crystal  symmetry  theory  remark  result  observed
L21 Pd2ZrSn  -  rev-vdW-DF2  -  heat of formation -0.75 eV per atom  -
Li2EuGeS4  I-42m, tetragonal  B3LYP  -  spin moment per Eu atom 6.92 μ_B  -
tetragonal CsPb2Br5  I4/mcm  BEEF-vdW  -  heat of formation -1.23 eV per atom  -
wurtzite AlN  P63mc, hexagonal  DFT-r2SCAN  without LO-TO splitting  ω_max(Γ) 740 cm^-1  AlN (F-43m): highest zone-centre phonon = 646 cm⁻¹ (film, infrared spectroscopic ellipsometry)
CsGeB3O7  Pna21, orthorhombic  DFT-PBE  -  lattice parameter along the a axis 9.707 Å; b 10.238 Å; unit-cell edge length c 7.091 Å  a = 9.542, b = 9.823, c = 7.009 Å (293 K, diffraction, on the paper's own axes)
ilmenite NiTiO3  -  r²SCANh  -  mean atomic volume 10.0 Å^3/atom  volume = 10.08 Å³/atom (diffraction)
CoCO3  R-3c  vdW-DF3-opt2, Reuss's bound, as under hydrostatic pressure  -  bulk modulus 126 GPa  bulk modulus = 125 GPa (calcite structure, powder, 300 K, high-pressure energy-dispersive XRD)
Ti2SnC MAX phase  P63/mmc, hexagonal  DFT-r2SCAN  -  E_coh 5.86 eV per atom  -